Simulation summary

Calculations on cubic Laves phase HfZn₂ with r2SCAN yield a lowest optical phonon at the zone centre (negative if imaginary) of 102.2 cm⁻¹. Calculations on Ni2ZnGe (space group Fm-3m) (at 3 GPa) with r2SCAN yield a lowest optical phonon at the zone centre (negative if imaginary) of 157.0 cm⁻¹. With PBEsol, we obtain for rhombohedral B₂NP (space group R3m) a lowest optical phonon at the zone centre (negative if imaginary) of 289.7 cm⁻¹. With PBE+D3(BJ), we obtain for hexagonal ordered W₀.₇₅Mo₀.₂₅S₂ (space group P-6m2) (+1% uniaxial strain along [1-100], other dimensions held) a lowest optical phonon at the zone centre (negative if imaginary) of 19.81 cm⁻¹. Calculations on CsNiCl3-type CsCdBr₃ with PBEsol yield a lowest optical phonon at the zone centre (negative if imaginary) of 20.50 cm⁻¹, a mean electronic relative permittivity of 3.568, a long-wavelength refractive index (mean over directions) of 1.889 and a birefringence (extraordinary less ordinary index) of 0.048. Measurements on it find a refractive index of 1.76 (at 1000 nm, quoted in a review table). With vdW-DF-cx, we obtain for hexagonal LiCl (space group P6₃mc) a lowest optical phonon at the zone centre (negative if imaginary) of 66.38 cm⁻¹. With SevenNet-l3i5 (machine-learned potential), we obtain for Ti3Ni3Ga2B (space group Amm2) (remark: doubtful: it relaxed to a cell whose proportions differ from the given one's by over 8%) a lowest optical phonon at the zone centre (negative if imaginary) of 83.10 cm⁻¹. Calculations on cubic CsHgCl3 (space group Pm-3m) (-0.75% uniaxial strain along [110]) with MACE-MPA-0 (machine-learned potential) yield a lowest optical phonon at the zone centre (negative if imaginary) of 36.23 cm⁻¹. Calculations on Nd2ZnTiO6 (space group P4/mmm) with MACE-MPA-0 (machine-learned potential) yield a lowest optical phonon at the zone centre (negative if imaginary) of -152.7 cm⁻¹. With PET-OMat-S (machine-learned potential), we obtain for NbHfO4 (space group Cmmm) a lowest optical phonon at the zone centre (negative if imaginary) of 100.5 cm⁻¹. Calculations on orthorhombic HfFeH₂ (space group Cmmm) with MACE-MPA-0 (machine-learned potential) yield a lowest optical phonon at the zone centre (negative if imaginary) of -277.4 cm⁻¹. With PET-OMat-S (machine-learned potential), we obtain for a 2D form of GeSSe a lowest optical phonon at the zone centre (negative if imaginary) of 126.8 cm⁻¹. With MACE-MPA-0 (machine-learned potential), we obtain for theta-TaN (space group P-6m2) (+2.4% uniaxial strain along [1-100]) a lowest optical phonon at the zone centre (negative if imaginary) of 410.9 cm⁻¹. With PET-OMat-S (machine-learned potential), we obtain for trigonal FeCo₈Ni (space group P3m1) a lowest optical phonon at the zone centre (negative if imaginary) of 45.52 cm⁻¹. Calculations on tetragonal Tl₂LiBiCl₆ (space group P4/mmm) with PET-OMat-S (machine-learned potential) yield a lowest optical phonon at the zone centre (negative if imaginary) of -47.98 cm⁻¹. With MACE-MPA-0 (machine-learned potential), we obtain for a 2D form of MgI₂ a lowest optical phonon at the zone centre (negative if imaginary) of 59.53 cm⁻¹.